First-principles data

When K1 Mg1 Na2 P4 Rb1 Zn3 (No. 8) is calculated with PBEsol, the calculated VBM–CBM gap is 0.7 eV.

We ran SOGGA on Al3 Cu1 La1 (No. 107) (at the lattice parameters of LaAuAl3) and found that its product of resistivity and electron mean free path along the c direction is 25.14 10⁻¹⁶ Ω m².

We ran vdW-DF2 on Hf3 S1 Se9 Zr2 (No. 156) and found that its electron band mass is 0.66 m0.

When Au2 Be1 Br1 I3 (No. 8) is calculated with r2SCAN, the formation energy from the elements is -0.4 eV per atom.

When Mg2V3O8 (P63mc) is calculated with r2SCAN, the maximum atom-resolved spin moment is 0.838 μB.

When Ca1 Cu1 Ni1 Si2 (No. 119) is calculated with SCAN, the formation energy from the elements is -0.5 eV per atom.

We ran r2SCAN on Cs2YSbTe4 (P2/m) and found that its calculated minimum direct band gap is 1.566 eV.

We ran rigid-ion Morse (force field) on thortveitite-type Sc2Ge2O7 ((100) biaxial strain, ε = -1.5%) and found that its volume per atom is 12 Å³/atom.

When LaAgTe2 (P212121) is calculated with optB88-vdW (remark: doubtful: it includes the strain energy of another functional's geometry), the formation energy from the elements is -1.0 eV per atom.

We ran HSE06 on YSbSe (I4/mmm) and found that its electronic DOS in a window of about ±0.2 eV centered on the Fermi energy is 0.045 states/eV per atom.

We ran LAK on C1 N1 Nb1 W1 (No. 31) and found that its calculated VBM–CBM gap is 0.0 eV.

When Cl2 Li1 Tl1 (No. 63) is calculated with r2SCAN, the lattice parameter a is 4.037 Å, the unit cell dimension b is 14.35 Å, the cell parameter along the c axis is 7.101 Å, the crystal density is 4.558 g cm⁻³, the average distance from each atom to its closest neighbor is 2.579 Å and the smallest first-neighbour distance of thallium is 3.250 Å.

We ran r2SCAN on Pt1 Ti3 (No. 223) ((111) biaxial strain, ε = +1%) and found that its electronic DOS in a window of about ±0.2 eV centered on the Fermi energy is 1.181 states/eV per atom, its energy difference ΔE with respect to the unstrained lattice is 1.805 meV per atom and its mean in-plane stress (negative in compression) is 1.952 GPa.

We ran r²SCAN+SOC on C1 N3 Nb2 Ta2 (No. 156) (at the lattice parameters of Nb2Mo2CN3) and found that its electronic DOS in a window of about ±0.2 eV centered on the Fermi energy is 0.463 states/eV per atom.

When As3 Be1 Cd1 Sb1 Sn2 (No. 8) ((001) biaxial strain, ε = -3.6%) is calculated with HISS, the calculated minimum direct band gap is 0.792 eV, the energy difference ΔE with respect to the unstrained lattice is 23.07 meV per atom and the mean in-plane stress (negative in compression) is -4.106 GPa.

We ran LDA on Mg2 Ni1 Sc2 (No. 139) ((001) plane strained biaxially by +2%, remaining dimensions unchanged) and found that its electronic DOS in a window of about ±0.2 eV centered on the Fermi energy is 0.552 states/eV per atom, its energy difference ΔE with respect to the unstrained lattice is 6.914 meV per atom and its mean in-plane stress (negative in compression) is 3.021 GPa.

When Al1 Sr1 (No. 166) is calculated with r2SCAN (remark: doubtful), the resistivity ρ at 300 K is 30 μΩ-cm.

When Na2SnCl4F2 (C2/m) is calculated with r²SCAN+D3(BJ)-ATM (remark: doubtful), the hole effective mass (harmonic mean over directions) is 2.061 m0.

We ran RPA@r²SCAN on Ca1 P1 Zn1 (No. 12) and found that its formation energy from the elements is -0.8 eV per atom.

We ran SevenNet-0 (machine-learned potential) on Ge1 Si5 Sn2 (No. 111) and found that its polycrystalline shear modulus in the Voigt-Reuss-Hill approximation is 26.67 GPa, its VRH-averaged elastic modulus E is 70.42 GPa, its C11 is 96.37 GPa, its C12 is 48.39 GPa, its C13 is 51.71 GPa and its C33 is 90.96 GPa.

When Bi3 Sb1 Tl4 (No. 215) (at the lattice parameters of In4SbBi3) is calculated with PBEsol, the electronic DOS in a window of about ±0.2 eV centered on the Fermi energy is 0.162 states/eV per atom.

We ran HSE06 on Al1 Rh2 Zn1 (No. 225) (remark: without LO-TO splitting) and found that its top zone-centre optical mode is 300 cm^-1.

We ran PBEsol on Hf3 In1 Zn2 (No. 123) and found that its formation energy from the elements is -0.2 eV per atom.

When Ag2 In1 Mg1 Zr8 (No. 139) is calculated with HISS, the calculated VBM–CBM gap is 0.0 eV.

When Br2 F4 Ge1 Rb2 (No. 139) is calculated with LDA, the volume per atom is 22 Å³/atom.

When Hf2TiSiO8 (I-4m2) (at 3 GPa) is calculated with PET-OMat-S+D3(BJ) (machine-learned potential), the lattice thermal conductivity (κxx + κyy + κzz)/3 at 300 K is 5.066 W/(m K), the lattice thermal conductivity perpendicular to the c axis at 300 K is 4.781 W/(m K), the c-axis component of the lattice thermal conductivity tensor at 300 K is 5.637 W/(m K) and the lattice thermal conductivity (κxx + κyy + κzz)/3 at 300 K with one isotope per element is 5.080 W/(m K).

We ran PBEsol on Ga1 Mo1 Ni2 (No. 123) (remark: doubtful) and found that its average Fermi velocity is 3.417 10⁵ m/s.

We ran HISS on Ba1 Se3 (No. 113) and found that its calculated VBM–CBM gap is 2.3 eV. In experiments on Ba1 Se3 (P-421m), the band gap is 1.6 eV (powder, optical absorption edge).

When B7N4P3 (I-4m2) (at 1.5 GPa) is calculated with r2SCAN, the volume change is -0.578 %.

When Al1 Ga4 P2 Sb3 (No. 8) is calculated with PBEsol, the electron band mass is 0.20 m0.

We ran HSE06 on Ru3 W5 (No. 123) (remark: doubtful: it includes the strain energy of another functional's geometry) and found that its formation energy from the elements is 0.3 eV per atom.

We ran PBEsol on wurtzite GaN (P63mc) (+1.2% uniaxial strain along [1-100]) and found that its energy difference ΔE with respect to the unstrained lattice is 1.422 meV per atom and its stress along the uniaxial loading direction (positive for tension) is 3.429 GPa.